Calculated properties

compound	space group	system	measured	theory	remark	result
cadmium(II) selenide	Pmmn, No. 59	-	CdSe (P63mc): formation enthalpy = -140 kJ/mol, or -0.75 eV/atom (298 K, thermochemical tables)	r2SCAN-L	doubtful: it includes the strain energy of another functional's geometry	formation energy from the elements -0.63 eV per atom
Cu₂MgSiSTe₃	Cm, No. 8	I-for-Te substitution (I_Te) (site 1 of 2), 1 in 12	-	DFT-r2SCAN	-	ΔE_sub 0.77 eV
Mo₃W₄	C2/m, No. 12	-	-	DFT-PBEsol	without LO-TO splitting	highest-frequency Γ mode without LO–TO splitting 249 1/cm
InNaSe₂	R3̄m, No. 166	-	-	MGGAC	-	calculated band gap 2.12 eV
α-mercury(II) sulfide	-	Sn-for-S substitution (Sn_S), 1 in 12	-	MACE-MPA-0 (machine-learned potential)	doubtful: it includes the strain energy of another functional's geometry	ΔE_sub 0.88 eV
(0 0 1)-oriented Mo₅Nb₆Ge surface	Immm, No. 71	6.8 Å film	-	DFT-HSE06	-	density of electronic states g(E) within roughly 0.2 eV on either side of the Fermi level 0.838 states/eV per atom
Co₁₂Zr₂P₇	P6̄, No. 174	-	-	DFT-PBEsol	-	unit-cell parameter a 8.806 Å; c-axis lattice parameter 3.503 Å
MoTa	P4/nmm, No. 129	neutral interstitial O (Oᵢ), 32-atom cell	-	DFT-r2SCAN	-	density of electronic states g(E) within roughly 0.4 eV on either side of the Fermi level 0.629 states/eV per atom
In₃Ru	P4₂/mnm, No. 136	-	-	MACE-MPA-0+D3(BJ) (machine-learned potential)	-	average volume per atom 22.1 A^3/atom
(1 1 0)-oriented Al₂InIr₃ surface	P4/mmm, No. 123	4.2 Å film	-	r2SCAN+rVV10	doubtful: it includes the strain energy of another functional's geometry	surface energy per unit area 2.42 J/m2
(101̄0)-oriented AlCo₃Sc₂ surface	P6₃/mmc, No. 194	8.7 Å film	-	PBEsol+DMFT	-	highest long-lived on-site d-electron moment in the paramagnetic (PM) phase 0.632 Bohr magnetons; largest instantaneous d-electron local moment 1.468 Bohr magnetons; quasiparticle mass enhancement 1.516
VW2GeSi5	I4mm	-	-	DFT-HSE06	-	density of electronic states g(E) within roughly 0.2 eV on either side of the Fermi level 0.196 states/eV per atom